First-principles data

PBEsol run on monoclinic AgAlTe₂ (space group Pm, monoclinic) finished: cell volume per atom = 26.9 Å3/atom [experiment: AgAlTe2 (I-42d): volume = 29.31 Å³/atom (diffraction)]
PBE+D3(BJ) run on monoclinic ordered In₂S₁.₅Se₁.₅ (space group P2/m, monoclinic), (001) in-plane biaxial strain of +1.5% finished: cell volume per atom = 24.6 Å3/atom
PBEsol run on orthorhombic Cd₄S₂TeSe (space group Amm2, orthorhombic) finished: cell volume per atom = 27.8 Å3/atom
PBE+D3(BJ) run on zinc-blende LiBr finished: cell volume per atom = 24.5 Å3/atom [experiment: LiBr (Fm-3m): volume = 20.81 Å³/atom (diffraction)]
rev-vdW-DF2 run on rhombohedral B₆N₅As (space group R32, rhombohedral) finished: cell volume per atom = 10.3 Å3/atom
PBE+D3(BJ) run on orthorhombic Sn₃MgO₄ (space group Amm2, orthorhombic) finished: cell volume per atom = 17.3 Å3/atom
PBE+D3(BJ) run on monoclinic ZnIn₂Se₄ (space group C2, monoclinic) finished: cell volume per atom = 27.0 Å3/atom [experiment: ZnIn2Se4 (I-4): volume = 26.60 Å³/atom (diffraction)]
rVV10 run on Hf3TaSe7Te (space group P3m1), -3% uniaxial strain along [0001] finished: cell volume per atom = 25.1 Å3/atom
rev-vdW-DF2 run on hexagonal Ge₂SiC (space group P6̄m2, hexagonal), pressure: 1 GPa finished: cell volume per atom = 20.5 Å3/atom
LDA run on trigonal Ti₄Nb₂CN (space group P3̄m1, trigonal) finished: cell volume per atom = 13.4 Å3/atom
r²SCAN run on rhombohedral Ni₂BiBr (space group R3̄m, rhombohedral), pressure: 2 GPa finished: cell volume per atom = 18.1 Å3/atom
PET-OMat-S+D3(BJ) (machine-learned potential) run on beta-BiI (space group C2/m), +1% uniaxial strain along [100] finished: cell volume per atom = 39.5 Å3/atom [experiment: unstrained BiI (C2/m): volume = 39.78 Å³/atom (diffraction)]
PBEsol run on α-PbO2-type SnO2 (space group Pbcn) finished: cell volume per atom = 12.0 Å3/atom [experiment: SnO2 (P42/mnm): volume = 11.91 Å³/atom (diffraction)]
revPBE+D3 run on ice VIII (H₂O) (space group I4₁/amd, tetragonal), (001) in-plane biaxial strain of -0.5% finished: cell volume per atom = 5.6 Å3/atom [experiment: unstrained H2O (I41/amd): volume = 6.20 Å³/atom (diffraction)]
PET-OMAD-S+D3(BJ) (machine-learned potential) run on tetragonal ordered Ga₀.₂Al₀.₈Sb (space group I4̄, tetragonal) finished: cell volume per atom = 28.1 Å3/atom
PBE run on monoclinic Hf₃SnO₈ (space group P2/m, monoclinic), pressure: 3 GPa finished: cell volume per atom = 12.5 Å3/atom
PBEsol run on rhombohedral RbLiTa₂O₆ (space group R3m, rhombohedral) finished: cell volume per atom = 12.8 Å3/atom
PBE run on trigonal LaLu₂TiO₆ (space group P3m1, trigonal) finished: cell volume per atom = 13.0 Å3/atom
PBEsol run on orthorhombic Sb₂V₂P₃Cl₃ (space group Pmm2, orthorhombic), pressure: 1.5 GPa finished: cell volume per atom = 20.8 Å3/atom
PBEsol run on wurtzite InAs, (112̄0) in-plane biaxial strain of -0.5% finished: cell volume per atom = 28.1 Å3/atom [experiment: unstrained InAs (F-43m): volume = 27.79 Å³/atom (diffraction)]
PET-MAD-S 1.6 (machine-learned potential) run on TiNb5W2C4 (space group Pm), +0.8% uniaxial strain along [001] finished: cell volume per atom = 13.5 Å3/atom
r²SCAN run on rhombohedral PbCdSeTe (space group R3m, rhombohedral), pressure: 3 GPa finished: cell volume per atom = 27.3 Å3/atom
PBE run on Ti3W9Al4 (space group C2), -0.8% biaxial strain in the (001) plane finished: cell volume per atom = 15.5 Å3/atom
PBEsol run on Co5AgNi4 (space group P3m1) finished: cell volume per atom = 11.1 Å3/atom
MACE-MPA-0 (machine-learned potential) run on Au2Na (space group Fd-3m) finished: cell volume per atom = 21.1 Å3/atom [experiment: volume = 20.16 Å³/atom (diffraction)]
SevenNet-l3i5 (machine-learned potential) run on monoclinic ordered Ge₀.₅Si₀.₅O₂ (space group C2, monoclinic) finished: cell volume per atom = 16.3 Å3/atom
PBEsol run on rhombohedral Al₅PAs₂Sb₂ (space group R3m, rhombohedral) finished: cell volume per atom = 24.7 Å3/atom
r²SCAN run on Sc3InN4 (space group P21/m), +0.75% uniaxial strain along [100] finished: cell volume per atom = 11.8 Å3/atom
MACE-MPA-0 (machine-learned potential) run on cubic ReO₃, initialized in the R3̄c phase finished: cell volume per atom = 13.6 Å3/atom [experiment: volume = 13.02 Å³/atom (diffraction)]
r2SCAN+D3(BJ) run on tetragonal SrO (space group P4/nmm, tetragonal) finished: cell volume per atom = 16.3 Å3/atom [experiment: SrO (Fm-3m): volume = 17.18 Å³/atom (diffraction)]
GFN1-xTB (tight binding) run on ZrTi3O8 (space group P2/m), -1.5% biaxial strain in the (100) plane finished: cell volume per atom = 9.7 Å3/atom
PET-MAD-S 1.6 (machine-learned potential) run on tetragonal Al₂AsN (space group P4/mmm, tetragonal), -4.5% axial strain in the [100] direction finished: cell volume per atom = 13.2 Å3/atom